Computed values

Formula & Space group & Method & Result & experiment \\
\hline
orthorhombic BeGeN$_{2}$ & Pmc2$_{1}$, No. 26 & HSE06 & theoretical smallest direct gap 4.81 eV & band gap = 4.9 eV (powder, diffuse reflectance) \\
HfGe15Te8Se8 & P1 & HSE06 & theoretical smallest direct gap 1.01 eV & - \\
olivine-type Cd$_{2}$GeO$_{4}$ & - & HSE06 & theoretical smallest direct gap 2.82 eV & - \\
hexagonal Li$_{2}$Se$_{2}$ & P6$_{3}$/mmc, No. 194 & HSE06 & theoretical smallest direct gap 1.17 eV; theoretical E$_{g}$^SOC 1.02 eV; crystallographic density D$_{x}$ 3.68 g cm⁻³; energy relative to competing phases 63 meV per atom & - \\
orthorhombic CdSbP & I2$_{1}$2$_{1}$2$_{1}$, No. 24 & HSE06+D3 & theoretical smallest direct gap 1.60 eV; theoretical E$_{g}$^SOC 0.50 eV; crystallographic density D$_{x}$ 5.95 g cm⁻³; energy relative to competing phases 62 meV per atom & - \\
wurtz-stannite Cu$_{2}$MnSiSe$_{4}$ & - & HSE06 & theoretical smallest direct gap 2.14 eV & - \\
monoclinic CaZr$_{4}$O$_{9}$ & C2/m, No. 12 & HSE06 & theoretical smallest direct gap 3.46 eV & - \\
rhombohedral NaGe$_{3}$SbTe$_{5}$ & R3m, No. 160 & HSE06 & theoretical smallest direct gap 1.22 eV; theoretical E$_{g}$^SOC 0.78 eV & - \\
monoclinic Cu(NH$_{3}$)$_{2}$(C$_{2}$N$_{3}$)$_{2}$ & P2$_{1}$/c, No. 14 & HSE06 & theoretical smallest direct gap 4.03 eV & - \\
rhombohedral Ba$_{3}$Mn$_{2}$RuO$_{9}$ & R3m, No. 160 & HSE06 & theoretical smallest direct gap 1.86 eV; theoretical E$_{g}$^SOC 1.81 eV & - \\
InGeSe & R-3m & HSE06+D3 & theoretical smallest direct gap 0.79 eV; theoretical E$_{g}$^SOC 0.76 eV; crystallographic density D$_{x}$ 5.61 g cm⁻³; energy relative to competing phases 13 meV per atom & - \\
orthorhombic BaGa$_{2}$Sb$_{2}$ & Pnma, No. 62 & HSE06 & theoretical smallest direct gap 0.51 eV; theoretical E$_{g}$^SOC 0.41 eV & band gap = 0.35 eV (orthorhombic, approximate) \\